AlNaCs2H6 in No. 225 by DFT (LDA) => V/N 14.3 Å³/atom
zinc-blende HgSe, (110) slab, 13.0 Å film by SCAN => ionization potential 5.46 eV; vs observed: HgSe (F-43m): ionisation energy = 5.8 eV (photoelectric threshold)
Ta2ScLaO8 in No. 5 by DFT (LDA) (remark: doubtful) => hole conductivity effective mass (directional harmonic mean) 2.144 m0
Mo6LaS8 in No. 148, Se substituting for S (Se_S) (4-fold site), 1 in 16 by PET-OMAD-S (machine-learned potential) => substitutional energy 0.47 eV
Sc3ThAs4 in No. 221, neutral antisite Sc on the Th sublattice (Sc_Th), 32-atom cell by DFT (LDA) => N(E) within ~0.4 eV of EF 0.278 states/eV per atom
hcp Sr in P63/mmc, (10-10) surface, 3.6 Å film by r2SCAN+D4 (remark: doubtful: it includes the strain energy of another functional's geometry) => specific surface energy 0.42 J m⁻²
CoW in No. 187, (11-20) slab, 8.1 Å film by MACE-MPA-0 (machine-learned potential) => specific surface energy 2.60 J m⁻²
ordered SnS0.5Se0.5 in No. 26, freestanding sheet, 3 layers by PBE0@PBE => calculated direct band gap 2.135 eV
ordered In0.125Ga0.625Al0.25Se in No. 156, Cl substituting for Se (Cl_Se) (site 2 of 8), 12.5% Cl by PBE+D3(BJ) => calculated ε(lowest unoccupied) − ε(highest occupied) 0.000 eV
C11b Ni2Ta by DFT-PBE => N(E) within ~0.2 eV of EF 0.454 states/eV per atom, mean Fermi speed 4.054 10⁵ m/s
ordered LiTa0.5Nb0.5O3 in No. 38 by DFT-PBE (remark: doubtful) => electron band mass 2.72 m0
hexagonal Rb3Sb in No. 194, (0001) slab, 5.6 Å film by PW91 => ionization potential 1.17 eV; vs observed: Rb3Sb (P63/mmc): ionisation energy = 2.2 eV (film, effective photoemission threshold of photocathode)
CoWP in Pnma, (001) surface, 6.7 Å film by DFT-r2SCAN (remark: doubtful: it includes the strain energy of another functional's geometry) => specific surface energy 2.59 J m⁻²
ScBi2SbS3Te3 in No. 8 by PET-OMat-S+D3(BJ) (machine-learned potential) => E_f -0.61 eV/atom
Sc4Al3Cu in Im-3m by MACE-MPA-0 (machine-learned potential) => E_f -0.40 eV/atom
PdTeSe in No. 156 by SCAN => N(E) within ~0.4 eV of EF 0.412 states/eV per atom
Al2Zr4CN in No. 164, B substituting for C (B_C), 1 in 4 by DFT-PBEsol => unit-cell parameter a 3.278 Å, c lattice constant 14.37 Å, ⟨dNN⟩ (dopant site, 6-fold coordination) 2.315 Å, atomic volume change ΔΩ/Ω0 0.989 %
ordered Ta0.5Nb0.5Al3 in No. 12, neutral Al vacancy (V_Al) (next to 8 Al, 2 Nb and 2 Ta), 24-atom cell by DFT-PBE => N(E) within ~0.4 eV of EF 0.359 states/eV per atom
Zr2HfC3 in No. 71 by DFT-PBEsol => calculated band-gap energy 0.00 eV
ordered Hf0.5Zr0.5O2 in No. 65, Cu substituting for Zr (Cu_Zr), 1 in 4 by DFT-r2SCAN (remark: doubtful: the moment doesn't fit the electron count, so bands are partly filled on this k-mesh) => total spin moment per cell 2.259 μB, maximum local spin moment 0.870 μB
CuO in No. 131, (101) slab, 5.0 Å film by PBE+D3(BJ) (remark: doubtful: it includes the strain energy of another functional's geometry) => specific surface energy 0.85 J m⁻²
ordered Ge0.5Si0.5O2 in No. 20, (110) slab, 10.2 Å film by DFT-PBE => mean nearest-neighbor separation 1.668 Å, slab thickness d between the centres of the outermost atoms 6.890 Å, separation of the closest pair of atoms 1.631 Å
Ca4AsSbO in No. 107, (100) slab, 4.6 Å film by DFT-PBE (remark: doubtful: it includes the strain energy of another functional's geometry) => specific surface energy 0.68 J m⁻²
BiSb in P2/m by DFT-PBEsol => unit-cell parameter a 4.574 Å, unit cell dimension b 13.30 Å, c lattice constant 6.417 Å, crystal density 8.458 g/cc, mean nearest-neighbor separation 2.972 Å, β (conventional cell) 93.54 deg; vs observed: BiSb (R-3m): density = 8.392 g/cm³ (284.15 K, specific gravity of Bi-Sb alloy)
BaSrTiZrO6 in Pmmm by DFT-PBEsol => mean interatomic distance between strontium and its 12 nearest neighbouring atoms 2.854 Å
MoW2TaS8 in No. 187, Te substituting for S (Te_S) (site 4 of 4), 1 in 24 by GFN1-xTB (tight binding) => N(E) within ~0.4 eV of EF 0.248 states/eV per atom
ordered InP0.6As0.4 in No. 160, (11-20) slab, 6.3 Å film by DFT-PBEsol => ionization potential 5.09 eV
rock-salt HfN in Fm-3m by DFT-PBE => N(E) within ~0.4 eV of EF 0.296 states/eV per atom, G_Hill 157.2 GPa, VRH Young's modulus 395.6 GPa, C11 602.7 GPa, C12 108.1 GPa, C44 115.1 GPa; vs observed: shear modulus = 141 GPa (isotropic average), Young's modulus = 420 GPa (ceramic, 298 K, 5% porosity), C11 = 679 GPa (rock salt), C12 = 119 GPa (rock salt), C44 = 150 GPa (295 K, neutron scattering)
BaNb3O6 in Cm, neutral O vacancy, 30-atom cell, from the pure elements by DFT (LDA) (remark: doubtful: it includes the strain energy of another functional's geometry) => ΔEf 5.92 eV
AlFeF5 in No. 71, (100) slab, 5.4 Å film by DFT-PBE => mean nearest-neighbor separation 1.824 Å, slab thickness d between the centres of the outermost atoms 4.253 Å, separation of the closest pair of atoms 1.733 Å
InMo6As in No. 200, Hg substituting for In (Hg_In), 1 in 4 by DFT (LDA) (remark: doubtful: it includes the strain energy of another functional's geometry) => substitutional energy 0.44 eV
VSeO4 in No. 14, Cl substituting for O (Cl_O) (next to 1 Se and 1 V), 6.25% Cl by DFT-HSE06 => calculated ε(lowest unoccupied) − ε(highest occupied) 0.000 eV, total spin moment per cell 5 μB, maximum local spin moment 1.433 μB